Calculated properties

Sr5CrN5 (C2/m); HSE06 hybrid DFT; computed bandgap: 0.59 eV
trigonal Ac3ZnFe2O9 (P-3m1, No. 164); HSE06 hybrid DFT; computed bandgap: 0.00 eV
orthorhombic Ba2Si5N8 (Pmn21, No. 31); GW (G₀W₀@r2SCAN); computed bandgap: 4.69 eV [experiment: optical gap 4.0 eV (reflection spectrum)]
hexagonal Mn3Pd2Au3 (P-62m, No. 189); r2SCAN meta-GGA; computed bandgap: 0.00 eV
monoclinic CdScF5 (C2/c, No. 15); HSE06 hybrid DFT; computed bandgap: 7.22 eV
trigonal TlScGeCl6 (P312, No. 149); HSE06 hybrid DFT; computed bandgap: 4.06 eV
tetragonal Mg4Zn3 (I4/mmm, No. 139); r2SCAN meta-GGA; computed bandgap: 0.00 eV
cubic AgIn5Te8 (F-43m, No. 216); HSE06 hybrid DFT; computed bandgap: 0.00 eV [experiment: AgIn5Te8 (alloy, I-42m): band gap 0.99 eV (UV-vis absorption)]